* FeKSb2O5 [C2, #5]: r2SCAN+U maximum on-site magnetic moment 3.72 Bohr magnetons, μ0M 0.00 T, magnetic energy difference ΔE = E_other − EFM (lowest-energy other order) -108 meV per magnetic atom
* ZnGdI5 [Cc, #9]: r2SCAN+rVV10 (remark: the magnetic order is undecided) maximum on-site magnetic moment 7.00 Bohr magnetons, μ0M 0.29 T, magnetic energy difference ΔE = E_other − EFM (lowest-energy other order) 0.0 meV per magnetic atom
* NaFePO4F [C2/c, #15]: r2SCAN+U maximum on-site magnetic moment 4.04 Bohr magnetons, μ0M 0.00 T, magnetic energy difference ΔE = E_other − EFM (lowest-energy other order) -48.7 meV per magnetic atom
* PbCoF6 [R-3]: r2SCAN+U maximum on-site magnetic moment 2.64 Bohr magnetons, μ0M 0.00 T, magnetic energy difference ΔE = E_other − EFM (lowest-energy other order) -2 meV per magnetic atom
* CuMnY [C2/m, #12]: r2SCAN maximum on-site magnetic moment 3.91 Bohr magnetons, μ0M 0.00 T, unsigned degree of spin polarisation at EF 0.0 %, magnetic energy difference ΔE = E_other − EFM (lowest-energy other order) -13 meV per magnetic atom
* 9R-barium ruthenate [R-3m, #166]: PBE maximum on-site magnetic moment 0.62 Bohr magnetons, μ0M 0.00 T, unsigned degree of spin polarisation at EF 16 % [lab value: BaRuO3 (3C cubic perovskite, Pm-3m): saturation moment per atom 0.16 μB]
* LiMnTe2 [P3m1]: r2SCAN (remark: the magnetic order is undecided) maximum on-site magnetic moment 4.20 Bohr magnetons, μ0M 0.39 T, unsigned degree of spin polarisation at EF 48 %, magnetic energy difference ΔE = E_other − EFM (lowest-energy other order) 0.8 meV per magnetic atom
* Ni7O8 [Cmmm]: r2SCAN+U maximum on-site magnetic moment 1.68 Bohr magnetons, μ0M 0.33 T, unsigned degree of spin polarisation at EF 100 %, magnetic energy difference ΔE = E_other − EFM (lowest-energy other order) -35 meV per magnetic atom
* Th3Bi2Te5 [I-43m, #217]: r2SCAN+rVV10 maximum on-site magnetic moment 0.10 Bohr magnetons, μ0M 0.03 T, unsigned degree of spin polarisation at EF 43 %, magnetic energy difference ΔE = E_other − EFM (lowest-energy other order) 4 meV per magnetic atom
* RbCoO2 [Cmcm]: r2SCAN+rVV10 maximum on-site magnetic moment 1.57 Bohr magnetons, μ0M 0.00 T, magnetic energy difference ΔE = E_other − EFM (lowest-energy other order) -114.7 meV per magnetic atom
* AuI2O6 [P2_1/c, #14]: r2SCAN maximum on-site magnetic moment 0.44 Bohr magnetons, μ0M 0.00 T, magnetic energy difference ΔE = E_other − EFM (lowest-energy other order) -56 meV per magnetic atom
* Ba3TiTc2O9 [P-3m1]: r2SCAN maximum on-site magnetic moment 1.50 Bohr magnetons, μ0M 0.00 T, magnetic energy difference ΔE = E_other − EFM (lowest-energy other order) -292 meV per magnetic atom
* Co4MnCrSi2 [P4/mmm, #123]: PBE maximum on-site magnetic moment 2.92 Bohr magnetons, μ0M 1.17 T, unsigned degree of spin polarisation at EF 100 %, magnetic energy difference ΔE = E_other − EFM (lowest-energy other order) 60 meV per magnetic atom
* vanadyl molybdate [P4/n, #85]: r2SCAN+U maximum on-site magnetic moment 0.66 Bohr magnetons, μ0M 0.00 T, magnetic energy difference ΔE = E_other − EFM (lowest-energy other order) -12.9 meV per magnetic atom [lab value: ordered moment 0.41 μB (for V, 2 K, neutron powder diffraction)]
* YFe3 [Pm-3m]: r2SCAN maximum on-site magnetic moment 2.64 Bohr magnetons, μ0M 1.27 T, unsigned degree of spin polarisation at EF 86 %, magnetic energy difference ΔE = E_other − EFM (lowest-energy other order) 58 meV per magnetic atom [lab value: YFe3 (R-3m): ordered moment 1.77 μB (polycrystal, for Fe, 2 K, mean over Fe sites), net moment 1.22 μB/atom (at a low temperature)]
* wilkmanite (trinickel tetraselenide): r2SCAN+rVV10 maximum on-site magnetic moment 0.83 Bohr magnetons, μ0M 0.04 T, unsigned degree of spin polarisation at EF 33 %